Computed values

r2SCANh predicts that Ca4ScO4N [I4/mmm] has a calculated VBM–CBM gap of 2.05 eV.

r2SCAN predicts that Hf₃TiN [#12] has a calculated VBM–CBM gap of 0.00 eV.

HSE06 predicts that ordered Cs₁.₅Na₀.₅RuO₄ [#164] has a calculated VBM–CBM gap of 2.63 eV.

HSEsol predicts that ordered Cs₂SbI₀.₅BrCl₄.₅ [#123] has a calculated VBM–CBM gap of 0.21 eV.

r2SCAN+rVV10 gives PtGa₂SiS₆ [#12] a calculated VBM–CBM gap of 0.88 eV.

Measurements on K2SiF6 (Fm-3m) find an optical gap of 9.6 eV (powder, 7.3 K, exciton peak in synchrotron VUV luminescence excitation spectrum). r2SCAN+rVV10 gives KSF [#225] a calculated VBM–CBM gap of 8.72 eV.

HSE06 predicts that PbMgCd4O2(OH)6F4 [Pm] has a calculated VBM–CBM gap of 2.10 eV.

r2SCAN+rVV10 predicts that AgInO(AsO₄) [#12] has a calculated VBM–CBM gap of 0.58 eV.

HSE06 gives CeMgScN3 [Imm2] a calculated VBM–CBM gap of 1.79 eV.

r2SCAN gives BaHf₅Sn₃ [#139] a calculated VBM–CBM gap of 0.00 eV.

HSE06 predicts that ordered K₀.₅Na₀.₂₅Li₀.₂₅NbO₂ [#156] has a calculated VBM–CBM gap of 2.18 eV.

HSE06 predicts that Fr₄SnTe₄ [#121] has a calculated VBM–CBM gap of 2.22 eV.

r2SCANh predicts that Li₈TiTc₁₂N₂₄ [#3] has a calculated VBM–CBM gap of 0.51 eV.

HSE06 gives SnGeSe2 [Pmc21] a calculated VBM–CBM gap of 1.13 eV.

HSE06 gives ordered Cs₀.₅Na₀.₅MnP [#129] a calculated VBM–CBM gap of 1.55 eV.

r2SCAN gives Ta6Co6Si [R-3m] a calculated VBM–CBM gap of 0.00 eV.

r2SCAN predicts that WCrTc₂ [#225] has a calculated VBM–CBM gap of 0.00 eV.

HSE06 gives silicon ditelluride [#72] a calculated VBM–CBM gap of 1.12 eV.

HSE06 gives BiRuO₃F₂ [#15] a calculated VBM–CBM gap of 1.23 eV.

HSE06 predicts that Na₅SnP₃ [#14] has a calculated VBM–CBM gap of 1.75 eV.

r2SCAN+U predicts that SrCu₃Al₂Os₂O₁₂ [#201] has a calculated VBM–CBM gap of 0.62 eV.

r2SCAN+rVV10 gives CsPb₂BSe₄ [#146] a calculated VBM–CBM gap of 0.96 eV.

HSE06 gives Li₅MgSbTe₂ [#156] a calculated VBM–CBM gap of 2.10 eV.

HSE06 predicts that Fe₄AlGeO₈ [#4] has a calculated VBM–CBM gap of 1.19 eV.

r2SCAN gives Li₄TaO₄ [#87] a calculated VBM–CBM gap of 0.00 eV.

r2SCAN+rVV10 gives ruthenium(VI) oxide [#4] a calculated VBM–CBM gap of 0.76 eV.

HSE06 gives PdSiS₃ [#55] a calculated VBM–CBM gap of 2.38 eV.

r2SCAN gives NaCaYTe₃ [#156] a calculated VBM–CBM gap of 1.25 eV.

r2SCANh gives LiMnP [#166] a calculated VBM–CBM gap of 1.88 eV.

GW (G0W0@r2SCAN) predicts that ZnGe(NH₃)₂(S₄)S₂ [#24] (start: r²SCAN) has a calculated VBM–CBM gap of 5.11 eV.

r2SCAN+rVV10 predicts that LaGa₂P₃ [#119] has a calculated VBM–CBM gap of 0.35 eV.

HSE06 gives dipotassium dimolybdate [#15] a calculated VBM–CBM gap of 5.64 eV.